Computed values

Task: estimate the DFT-r2SCAN result for CuSn₂As₃ (#9) (remark: without LO-TO splitting).
Answer: highest-frequency Γ mode without LO–TO splitting 234 cm^-1

Task: estimate the r2SCAN+D3(BJ) result for RbMgTlF4 (I4mm).
Answer: formation energy from the elements -3.08 eV atom⁻¹

Q: What does LDA+SOC give for KSrPdAg (#38)?
A: The average DOS within approximately ±0.2 eV of the Fermi level is 0.327 states/eV per atom and the average band velocity magnitude at E_F is 3.843 10⁵ m/s.

Task: estimate the DFT-PBEsol result for Hf2ZrTi3N6 (C2/m) (remark: without LO-TO splitting).
Answer: highest-frequency Γ mode without LO–TO splitting 561 cm^-1

Task: estimate the TM result for Nb₈TaW₃ (#12).
Answer: average DOS within approximately ±0.4 eV of the Fermi level 1.087 states/eV per atom and E_mix (ref. Nb₂W and Nb₂Ta, both I4/mmm) 4.680 meV/atom

Q: What does DFT-r2SCAN give for ordered Mg₀.₅Cd₀.₅S (#160) (uniaxial strain ε = +1% along [0001])?
A: The a is 4.068 angstrom, the lattice parameter c is 20.16 angstrom, the calculated density is 3.462 g/cc, the mean NN distance is 2.476 angstrom, the d_min(Mg–first shell) is 2.450 angstrom and the longest Mg–neighbour distance in the first coordination sphere is 2.470 angstrom.

Task: estimate the DFT-PBEsol result for LuSc₂InGaN₅ (#44).
Answer: maximum phonon frequency at Γ (simulation cell) 637.7 cm^-1

Task: estimate the PET-OMat-S (machine-learned potential) result for BeAg₂GeSe₄ (#82).
Answer: compression modulus 53 GPa

Task: estimate the GAM result for Mg2In2Br5Cl (I4/mmm) (remark: doubtful).
Answer: hole effective mass (harmonic mean over directions) 1.282 m₀

Q: What does DFT-PBEsol give for KScO2 (P63/mmc) (remark: without LO-TO splitting)?
A: The highest-frequency Γ mode without LO–TO splitting is 596 cm^-1.

Q: What does TM give for SrYNO (#123)?
A: The volume per atom is 15.9 Å³/atom.

Task: estimate the PET-OMat-S (machine-learned potential) result for ScPt2In (P63/mmc) (remark: without LO-TO splitting).
Answer: highest-frequency Γ mode without LO–TO splitting 214 cm^-1

Task: estimate the MS-PBEl result for NbAu₂ (#191) (under 8 GPa).
Answer: volume per atom 16.3 Å³/atom
As measured, NbAu2 (P6/mmm) at ambient pressure has a volume of 16.89 Å³/atom (diffraction).

Q: What does DFT-HSE06 give for Rh₃CuGa₂ (#164)?
A: The wavenumber of the lowest-lying optical phonon at the Brillouin zone centre (negative if imaginary) is 142.2 cm^-1.

Q: What does DFT-r2SCAN give for Au3VS3Se (R3m) (remark: without LO-TO splitting)?
A: The highest-frequency Γ mode without LO–TO splitting is 368 cm^-1.

Q: What does CAM-B3LYP give for ZnS (#186) (uniaxial strain ε = -0.5% along [11̄00])?
A: The calculated direct band gap is 6.020 eV.
When unstrained ZnS (zinc blende, F-43m) is measured, the band gap is 3.68 eV (direct, bulk).

Task: estimate the DFT-PBEsol result for VAs₂ (#12).
Answer: compression modulus 135 GPa

Q: What does DFT (LDA) give for KTaSe₂ (#187)?
A: The formation energy from the elements is -1.00 eV atom⁻¹.

Q: What does DFT-HSE06 give for RbKCa2Sb2 (P4mm) (remark: doubtful)?
A: The electron effective mass m* is 0.24 m₀.

Q: What does r2SCAN+SOC give for Zr₂Nb₄C₃ (#164)?
A: The average DOS within approximately ±0.2 eV of the Fermi level is 0.766 states/eV per atom.

Task: estimate the PBEsol+SOC result for Sc₃CoIn₂ (#123) (-2.4% (110) biaxial strain) (remark: doubtful).
Answer: average DOS within approximately ±0.2 eV of the Fermi level 0.515 states/eV per atom

Q: What does DFT-HSE06 give for GaAlS2Se (Cm) (-0.5% biaxial strain in the (100) plane)?
A: The volume per atom is 23.2 Å³/atom.

Task: estimate the DFT-r2SCAN result for TiWSi (#107).
Answer: basal-plane ρλ 19.03 10⁻¹⁶ Ω m² and ρ × λ parallel to the c axis 14.63 10⁻¹⁶ Ω m²

Q: What does DFT-PBEsol give for 2H delafossite YCuO₂ (uniaxial strain ε = -0.8% along [0001])?
A: The volume per atom is 15.0 Å³/atom.